formula	space group	experiment	method	remark	c33 [GPa]	c44 [GPa]	c66 [GPa]
rubidium copper chloride (Rb2CuCl4)	Cmce	-	HSE06+D3	-	33.2	15.7	3.8
iridium arsenide (IrAs3)	Im-3	-	HSE06+D3	-	320	100	100
potassium lead chloride (KPb2Cl5)	P21/c	-	r2SCANh	it relaxed far from the starting structure	40.4	12.7	15.2
benitoite (BaTiSi3O9)	-	-	DFT-r2SCAN	-	223	59.3	63.6
NaCl-type CaTe	-	-	vdW-DF2	-	76.3	19.6	19.6
scandium fluoride (ScF3)	Pm-3m	-	r2SCAN+rVV10	-	263	18.6	18.6
Ti3SiC2 MAX phase	-	-	BEEF-vdW	-	355	155	138
beta′-MgAg	-	C44 = 49.4 GPa (beta', single crystal, 200 K)	revPBE+D3	-	99.5	64.8	64.8
AlB2-type TiB2	P6/mmm	C33 = 440 GPa (single crystal), C44 = 250 GPa (hexagonal, single crystal, 298 K), C66 = 302.7 GPa (resonant ultrasound spectroscopy)	DFT-PBE	-	448	258	290
half-Heusler HfCoSb	-	-	RPBE	-	257	70.0	70.0
cubic CsPbCl3	Pm-3m	C44 = 5.04 GPa (by ultrasound)	rVV10	-	59.8	4.5	4.5
GdAlO3 perovskite	Pnma	-	PBE0	-	394	147	162
filled skutterudite CeFe4P12	Im-3	-	PBE+D3	-	382	135	135
CaB3O3(OH)5·4H2O	P21/c	-	optB86b-vdW	it relaxed far from the starting structure	54.1	26.6	16.1
huanzalaite (MgWO4)	-	-	DFT-r2SCAN	-	303	78.3	46.2
rock-salt HfN	Fm-3m	C44 = 150 GPa (rock salt)	revPBE+D3	-	630	118	118
K2Ca(CO3)2	R-3m	-	DFT-PBE	-	43.3	12.6	37.3
A15 Mo3Si	Pm-3n	C44 = 130 GPa (single crystal, nanoindentation)	vdW-DF2	-	393	90.2	90.2
Ca5(PO4)3F	P63/m	C33 = 180.5 GPa (fluorapatite, single crystal, 298 K), C44 = 41.5 GPa (fluorapatite, single crystal, 298 K, natural crystal, ultrasonic pulse superposition), C66 = 49.5 GPa (fluorapatite, single crystal, 298 K, natural crystal, ultrasonic pulse superposition)	r2SCAN+D3	-	202	34.8	52.8
zinc-blende InSb	F-43m	C44 = 30.2 GPa (single crystal, 300 K)	RPBE	-	49.5	24.4	24.4
chalcopyrite CuAlS2	-	-	rVV10	-	112	48.2	47.8
cesium manganese bromide (CsMnBr3)	P63/mmc	C33 = 39.3 GPa (single crystal, 298 K, ultrasonic phase comparison), C44 = 2.9 GPa (single crystal, 298 K, ultrasonic phase comparison)	PBE0	-	36.5	1.0	7.0
NaClO3	P213	C44 = 11.8 GPa (cubic, single crystal)	MS2	-	53.4	13.0	13.0
zirconium boride (ZrB12)	Fm-3m	C44 = 265 GPa (low-temperature measurement)	RPBE	-	421	247	247